Computed values

compound & symmetry & case & functional & remark & valence band maximum below the vacuum level [eV] & experiment \\
\hline
ordered TiSn0.5Ge0.5O4 (001) & Immm & 9.8-Å-thick slab & DFT-PBE & - & 7.11 & - \\
CuPt-ordered In2PAs & R3m & (11-20) surface, 8.5 Å film & DFT-PBEsol & - & 5.07 & - \\
ordered Mg0.5Zn0.5O (11-20) & P3m1 & 9.8-Å-thick slab & DFT (LDA) & - & 6.16 & - \\
ZnSiN2 (11-20) & R3m & 4.6-Å-thick slab & DFT-PBEsol & - & 5.62 & - \\
ordered Al0.25Ga0.75Se0.5S0.5 & - & two-dimensional structure & DFT-PBE & doubtful & 5.79 & - \\
MoS2 & - & two-dimensional structure & HSE06@PBE & - & 6.11 & - \\
ilmenite-type MgSnO3 (0001) & R-3 & 14.1-Å-thick slab & PBE+D3(BJ) & - & 6.12 & - \\
ZnWO4 & P2/c & (010) surface, 11.6 Å film & HSE06@PBE & - & 8.54 & - \\
As2Se3 & C2/m & two-dimensional structure, 1-layer slab & DFT-PBE & - & 5.11 & - \\
WMoSeTe3 & Pm & sheet, 2 layers & PBE0@PBE & doubtful & 5.47 & - \\
CsI & - & film with its surfaces parallel to the (001) planes, ~8 Å thick & DFT-r2SCAN & - & 5.65 & - \\
rock-salt MgS (110) & Fm-3m & 9.2-Å-thick slab & DFT-PBEsol & - & 4.96 & - \\
zinc-blende SnC & F-43m & (110) surface, 8.9 Å film, hydrogen-capped & HSE06@PBE & - & 4.95 & - \\
ZnSiAsSb & - & (11-20) film, about 8 Å thick (on the ordered crystal's own axes), with P for the outermost As & HSE06+D3(BJ) & - & 5.37 & - \\
α-PbO & P4/nmm & sheet, 3 layers & rev-vdW-DF2 & - & 4.42 & - \\
α-GeSe & Pnma & sheet, 4 layers & rev-vdW-DF2 & - & 4.72 & GeSe (orthorhombic (GeS-type, Pnma)): ionisation energy = 5.47 eV (photoemission) \\
ordered Sn0.5Ge0.5S2 & - & neutral missing germanium atom in a sheet, 24-atom host supercell & HSE06@PBE & - & 6.73 & - \\
α-cristobalite SiO2 (001) & - & 5.2-Å-thick slab & HSEsol & - & 8.96 & SiO2 (amorphous): ionisation energy = 9.4 eV \\
ordered Rb0.5Li0.5F (001) & C2/c & 3.9-Å-thick slab & HSE06@PBE & - & 7.85 & - \\
SrPbZrTiO6 (100) & I-4 & 11.4-Å-thick slab & DFT-HSE06 & - & 6.61 & - \\
orthorhombic PdS2 & Pbca & (010) surface, 8.4 Å film & DFT-PBE & - & 4.94 & - \\
BiSbI6 & R3 & two-dimensional structure, layer count 2 & PBE+D3 & - & 6.14 & - \\
t-HfO2 (100) & - & 7.1-Å-thick slab & RPBE & - & 5.58 & - \\
beta-InSe & P63/mmc & sheet, 2 layers & PBE+D3(BJ) & - & 5.67 & - \\
AlBAs2 & R3m & (11-20) surface, 7.4 Å film & DFT-HSE06 & - & 5.54 & - \\
c-Si (111) & - & slab thickness 9.4 Å, H-passivated & DFT (LDA) & - & 4.91 & - \\
4H-SnS2 & P6_3mc & two-dimensional structure, 1-layer slab & DFT-PBE & - & 7.06 & SnS2 (P-3m1): ionisation energy = 6.44 eV (single crystal, 300 K, slight surface contamination, possible band bending, XPS) \\
MoSSe & P6_3mc & two-dimensional structure, layer count 2 & DFT (LDA) & doubtful & 6.06 & - \\
MgHf2N3I (110) & P4/mmm & 4.5-Å-thick slab & DFT (LDA) & - & 4.82 & - \\
B3 AlP (110) & - & 9.7-Å-thick slab & DFT-HSE06 & - & 6.22 & - \\
GeSi2C2Sn & P3m1 & (11-20) surface, 5.2 Å film & DFT-PBEsol & - & 4.57 & - \\
ordered Cd0.5Zn0.5Se (11-20) & P3m1 & 6.2-Å-thick slab & DFT (LDA) & - & 5.92 & - \\